First-principles data

r²SCAN run on MoWBC2 [Pmm2], 2 + 2 superlattice finished: mean nearest-neighbour (NN) distance of molybdenum for a coordination number of 8 = 2.315 angstrom
PET-OMAD-S (machine-learned potential) run on orthorhombic Ta4VW [Pmmm], superlattice with a 1 + 1 repeat finished: bulk modulus B = 188 GPa
GGA-PBEsol run on cubic HfFeZn4 [F-43m] finished: formation enthalpy = -0.12 eV/atom
WC run on trigonal Cu2AlGaO4 [P-3m1], superlattice with a 1 + 1 repeat finished: computed band gap = 1.40 eV [measured: CuAl0.5Ga0.5O2 (alloy, R-3m): band gap = 2.84 eV (optical absorption)]
WC run on trigonal Ni2Au [P-3m1] finished: density of states within about 0.4 eV of the Fermi energy = 1.346 states/eV per atom, spin polarization ratio near the Fermi energy = -65.39 %, largest local spin magnetic moment μ_spin = 0.603 μ_B
LDA run on CuCNSe [R3m] (remark: doubtful: it includes the strain energy of another functional's geometry) finished: formation enthalpy = 0.32 eV/atom
OFR2 run on hexagonal Hf4AgHgN2 [P-6m2], superlattice with a 1 + 1 repeat finished: formation enthalpy = -1.06 eV/atom
PBEsol+SOC run on cubic Laves phase NbCo2 finished: density of states within about 0.4 eV of the Fermi energy = 1.542 states/eV per atom
r²SCAN run on BeAl2Te4 [I-4] finished: mean atomic volume = 29.2 Å3/atom
SevenNet-l3i5 (machine-learned potential) run on trigonal MgZnPd6Cu4 [P-3m1], superlattice with a 1 + 1 repeat finished: polycrystalline shear modulus in the Voigt-Reuss-Hill approximation = 23.01 GPa, Hill Young's modulus EH = 65.35 GPa, elastic stiffness c11 = 214.0 GPa, elastic stiffness c12 = 115.5 GPa, elastic stiffness c13 = 83.95 GPa, elastic stiffness c33 = 235.0 GPa
HSE run on Hf2Zr2MnFe3 [P4mm], 2 + 2 superlattice (remark: doubtful) finished: mean atomic volume = 17.2 Å3/atom
GGA-PBEsol run on monoclinic Cu2C2N2SeS [Pc], superlattice with a 2 + 2 repeat finished: formation enthalpy = 0.23 eV/atom
r²SCAN run on cubic monocalcium silicate perovskite finished: mean atomic volume = 9.1 Å3/atom [measured: CaSiO3 (P-1): volume = 12.56 Å³/atom (diffraction)]
mBEEF run on tetragonal SrRhNiBi2 [P4/nmm] finished: density of states within about 0.4 eV of the Fermi energy = 0.636 states/eV per atom
vdW-DF-cx run on orthorhombic VAu2 [Immm] finished: net spin moment = 0.57 μB per atom
TM run on tetragonal CrMoB [P4/mbm], superlattice with a 1 + 1 repeat finished: density of states within about 0.4 eV of the Fermi energy = 0.745 states/eV per atom